Formula & Space group & Case & experiment & Method & V/N [Å3/atom] \\
\hline
orthorhombic Ca$_{12}$Mg$_{2}$Cu$_{5}$ & Imm2 & - & - & r²SCAN & 30.6 \\
hexagonal Lu$_{5}$MoBi$_{3}$ & P6$_{3}$/mcm & - & - & r²SCAN & 25.3 \\
rhombohedral NaCuBr$_{2}$ & R$\bar{3}$m & - & - & GGA-PBE & 33.9 \\
RbPbCl3 & Pnma & - & - & r2SCAN+rVV10 & 32.4 \\
Mg6Ni16Ge7 & Fm-3m & - & - & r²SCAN & 12.9 \\
monoclinic LiSrGaAs$_{2}$ & P2/m & - & - & r²SCAN & 22.9 \\
tetragonal RbCuF$_{4}$ & I4/mcm & no spin & - & r²SCAN & 17.1 \\
orthorhombic ordered Cs$_{0.75}$Li$_{0.25}$Pb & Cmcm & - & - & r²SCAN & 47.6 \\
monoclinic ordered Mg$_{0.5}$Zn$_{0.5}$O$_{2}$H$_{2}$ & Pm & - & - & r2SCAN+D3 & 7.8 \\
NiLiSbO4 & Imma, orthorhombic & - & - & r2SCAN+U & 11.2 \\
half-Heusler HfRhSb & - & - & - & GGA-PBE & 20.9 \\
tetragonal KCoO$_{2}$ & P4$_{1}$2$_{1}$2 & - & KCoO2 (P4/nmm): volume 14.36 Å³/atom (diffraction) & r2SCAN+U & 15.3 \\
monoclinic K$_{2}$BaPtSe$_{5}$ & P2$_{1}$/m & - & - & r2SCAN+rVV10 & 28.3 \\
orthorhombic K$_{2}$HgBr$_{4}$ (potassium tetrabromomercurate) & Pbam & - & - & r2SCAN+rVV10 & 32.7 \\
tetragonal ZnGa$_{2}$GeN$_{4}$ & I$\bar{4}$2m & - & - & r2SCANh & 11.3 \\
orthorhombic K$_{2}$O$_{3}$(ClO$_{4}$) & Pmn2$_{1}$ & - & - & r²SCAN & 17.5 \\
Ca(BH4)2 & C2 & - & - & r²SCAN & 9.1 \\
cubic Rh$_{3}$TlB & Pm$\bar{3}$m & - & - & r²SCAN & 14.2 \\
triclinic AgGd$_{3}$O$_{6}$ & P$\bar{1}$ & - & - & r2SCAN+rVV10 & 13.9 \\
trigonal Zn$_{7}$Mn$_{2}$O$_{9}$ & P31m & - & - & r2SCAN+U & 12.1 \\
orthorhombic Ce$_{4}$NiPbSb$_{3}$ & Immm & - & - & r²SCAN & 30.8 \\
tetragonal CaMnZnGe$_{2}$ & I$\bar{4}$m2 & - & - & r²SCAN & 18.9 \\
trigonal (SCl$_{3}$)(SO$_{3}$Cl) & P3 & - & - & r2SCAN+D4 & 25.5 \\
tetragonal LiCuF$_{4}$ & I4$_{1}$md & - & - & r²SCAN & 10.1 \\
TiVCo4Si2 & P4/mmm & - & - & r²SCAN & 11.4 \\
cubic Mn$_{2}$O$_{3}$ (manganese(III) oxide) & Im$\bar{3}$ & - & Mn2O3 (Ia-3): volume 10.45 Å³/atom (diffraction) & r²SCAN & 9.9 \\
Ruddlesden–Popper Sr$_{3}$V$_{2}$O$_{7}$ & - & - & - & r²SCAN & 12.4 \\
cubic YNi$_{3}$Fe$_{4}$O$_{12}$ & Im$\bar{3}$ & - & - & r²SCAN & 9.7 \\
monoclinic ReTcCl$_{8}$ & Pc & - & - & r2SCAN+rVV10 & 23.8 \\
rhombohedral Tl$_{2}$NiMnO$_{6}$ & R3 & - & - & r2SCAN+U & 11.2 \\
CsO2 & Pnma & - & CsO2 (I4/mmm): volume 24.55 Å³/atom (diffraction) & r2SCAN+U & 23.7 \\
Cs4TlMnS4 & I222 & - & - & GGA-PBE & 37.5 \\